DFT results

Crystal	Symmetry	Case	Functional	Remark	Result	lab value
SrRuIr2Ga4	R-3m	Co substituting for Ru, 1 in 4	GGA-PBEsol	-	DOS near EF (about ±0.4 eV) 0.399 states/eV per atom	-
AlCuPdZn	-	(110) slab, thickness ≈ 11 Å	HSE	-	work function 4.77 eV	-
CoHfRhSc	F-43m	-	r²SCAN+SOC	-	DOS near EF (about ±0.2 eV) 0.361 states/eV per atom; max. atomic spin moment ms 1.437 μB; magnitude of the largest atomic orbital magnetic moment 0.052 μB	-
Al12Mo2TaTi	Fmmm	Ge atom occupying an Al lattice site (next to 8 Al and 4 Mo), site fraction 1/24	MACE-MPA-0 (machine-learned potential)	-	substitution energy E_sub 0.87 eV	-
PtSi2	Pnnm	-	r²SCAN+rVV10+SOC	-	DOS near EF (about ±0.4 eV) 0.299 states/eV per atom	-
Hf3TiS5Se3	Cm	sheet, 2 layers	rVV10	-	E_vac − E_VBM 5.92 eV	-
NiP3Si2 (100) surface	Imm2	film thickness 3.5 Å	DFT-LDA	-	work function 5.40 eV	-
AgITe	C2/m	-	TM	-	theoretical band gap Eg 0.45 eV	-
PdSe	P42/m	Hf atom occupying a Pd lattice site (site 1 of 3), site fraction 1/16	GAM	-	DOS near EF (about ±0.4 eV) 0.281 states/eV per atom	-
Pt5SbSn	P4/mmm	Cd atom occupying a Sb lattice site, site fraction 1/4	r²SCAN	-	DOS near EF (about ±0.4 eV) 0.272 states/eV per atom	-
α-AgGaO2	R-3m	Mo substituting for Ga, 1 in 7	r²SCAN	-	cell spin magnetic moment 2.926 μB	-
BiFO2Pb (010) surface	P21/m	film thickness 7.7 Å	DFT-LDA	-	E_vac − E_VBM 5.40 eV	-
Ga2GeO5	Pnnm	Se atom occupying an O lattice site (site 2 of 4), site fraction 1/20	MACE-MPA-0+D3(BJ) (machine-learned potential)	-	substitution energy E_sub 3.75 eV	-
As2In2ORb2	C2/m	-	GGA-PBEsol	-	ΔEf -0.75 eV atom⁻¹	-
PdS (101) surface	P42/mmc	film thickness 12.1 Å	HISS	-	electron affinity χ 4.79 eV	-
Ga3La4Rh	Pmm2	Sc atom occupying a La lattice site (next to 7 Ga), site fraction 1/16	r²SCAN	-	unit-cell parameter a 4.257 Å; unit-cell parameter b 4.475 Å; cell parameter along the c axis 11.00 Å; average distance from the impurity site to the 7 nearest atoms 3.068 Å; relative change in volume per atom -1.974 %	-
Al2Fe3Ti	P4/mmm	-	HSE	-	DOS near EF (about ±0.2 eV) 0.213 states/eV per atom; near-EF spin polarization -34.08 %; max. atomic spin moment ms 2.399 μB	-
BeZn2Se2Te	P3m1	neutral Zn vacancy (next to 4 Se), 24-atom cell	r²SCAN	-	average outward displacement of the defect's nearest neighbors -0.072 Å; maximum atomic displacement in the host lattice 0.116 Å	-
Co3NiSi2	Pmn21	neutral Co-on-Si antisite (next to 7 Co and 3 Ni), 24-atom cell	HSE	-	DOS near EF (about ±0.4 eV) 0.229 states/eV per atom; near-EF spin polarization 1.12 %; cell spin magnetic moment 18.33 μB; max. atomic spin moment ms 2.279 μB	-
Ca7Pd2Au2	Imm2	(010) surface, 15.2 Å film	HSE	-	theoretical band gap Eg 0.00 eV	-
Pb3SSe5Sn3	P3m1	neutral Sn vacancy (site 2 of 3), relative to the pure elements, supercell of 36 atoms	PET-OMat-S (machine-learned potential)	-	defect formation energy 0.78 eV	-
NiAs-type TiSe	P63/mmc	-	GGA-PBEsol	-	volume 16.5 Å³ per atom	volume 17.06 Å³/atom (diffraction)
GeVY (100) surface	P4/nmm	film thickness 7.7 Å	DFT-LDA	doubtful: it includes the strain energy of another functional's geometry	surface formation energy 1.83 J/m^2	-
Co8Ni3	C2/m	-	r²SCAN	-	net spin moment 1.52 μB per atom	-
Fe2Ni7Pt5	P4/mmm	-	HISS	-	DOS near EF (about ±0.4 eV) 0.305 states/eV per atom; near-EF spin polarization -33.67 %; max. atomic spin moment ms 3.479 μB	-
La3BiO	R-3m	N substituting for O, 1 in 9	r²SCAN	-	DOS near EF (about ±0.4 eV) 1.012 states/eV per atom	-
Ge2Mn2Zr (100) surface	I4/mmm	film thickness 5.6 Å	DFT-LDA	doubtful: it includes the strain energy of another functional's geometry	surface formation energy 2.54 J/m^2	-
CrHf2Si2 (100) surface	P4/mbm	film thickness 6.4 Å	GGA-PBEsol	-	⟨dNN⟩ 2.529 Å; film thickness t from the outermost nuclear positions 5.228 Å; shortest interatomic contact 2.424 Å	-
HfTe3Ti2	P-62c	-	r²SCAN-L	doubtful: it includes the strain energy of another functional's geometry	ΔEf -0.65 eV atom⁻¹	-
Au2CuSc3 (110) surface	P4/mmm	film thickness 11.7 Å	r²SCAN	-	⟨dNN⟩ 2.777 Å; film thickness t from the outermost nuclear positions 9.586 Å; shortest interatomic contact 2.635 Å	-
Co2Hf3Si4	C2/m	-	GGA-PBEsol	-	volume 14.7 Å³ per atom	-
Ta4CN	C2/m	(010) surface, 4.6 Å film	GGA-PBEsol	-	surface formation energy 3.38 J/m^2	-